Calculated properties

When rhombohedral GeSi$_{13}$ in R3m is calculated with r2SCAN+rVV10, the cell volume per atom is 20.2 A^3/atom.

When rhombohedral Nb$_{2}$CrMo$_{3}$ in R$\bar{3}$m is calculated with r2SCAN, the cell volume per atom is 16.3 A^3/atom.

When rhombohedral NaLaSe$_{2}$ in R$\bar{3}$m is calculated with PBEsol+D3(BJ), the cell volume per atom is 26.2 A^3/atom.

When beta-Y2Si2O7 in C2/m (-0.75% biaxial strain in the (100) plane) is calculated with r2SCAN, the cell volume per atom is 12.9 A^3/atom. Experimentally, unstrained Y2Si2O7 (C2/m) has a volume of 12.92 Å³/atom (280 K, diffraction).

We ran HISS+SOC on monoclinic Rb$_{5}$NaC$_{2}$O$_{6}$F$_{2}$ in Pm and found that its cell volume per atom is 18.5 A^3/atom.

We ran PET-OMAD-S (machine-learned potential) on trigonal In$_{2}$Te in P$\bar{3}$m1 and found that its cell volume per atom is 29.5 A^3/atom.

When orthorhombic Ca$_{4}$InGa$_{5}$Si$_{2}$ in Imm2 is calculated with r2SCAN+D3(BJ)-ATM, the cell volume per atom is 22.7 A^3/atom.

We ran LDA on SrHfIrAl in F-43m and found that its cell volume per atom is 18.3 A^3/atom.

When cubic TiNb$_{2}$ in Fd$\bar{3}$m is calculated with SevenNet-l3i5 (machine-learned potential), the cell volume per atom is 18.7 A^3/atom.

We ran r2SCAN+SOC on HfTi2PtAu2Al3 in Amm2 and found that its cell volume per atom is 16.9 A^3/atom.

We ran r2SCAN on monoclinic AuInSTe in Cc (remark: doubtful: two programs disagree under PBEsol) and found that its cell volume per atom is 29.7 A^3/atom.

We ran HSE06 on cubic RhNi$_{3}$Al$_{4}$ in Im$\bar{3}$m and found that its cell volume per atom is 12.2 A^3/atom.

We ran B3LYP on SnHgPb₃Te₅ in R3m (remark: doubtful: it relaxed to a cell whose proportions differ from the given one's by over 8%) and found that its cell volume per atom is 38.9 A^3/atom.

When tetragonal CsAgPo in P4/nmm (under biaxial strain of +2% in the (001) plane) is calculated with LDA, the cell volume per atom is 36.2 A^3/atom.

When monoclinic InHgBi$_{2}$As$_{2}$ in Pm is calculated with LDA, the cell volume per atom is 25.6 A^3/atom.

We ran PBEsol on cubic MgTiIrAl in F$\bar{4}$3m (under biaxial strain of +1.6% in the (001) plane) and found that its cell volume per atom is 15.0 A^3/atom.